How well do first-principles methods describe C3H9ClN2O2 (P21)?

Volume: calculated: r²SCAN+rVV10 9.03 Å³/atom | lab: 9.47 Å³/atom (293 K, diffraction)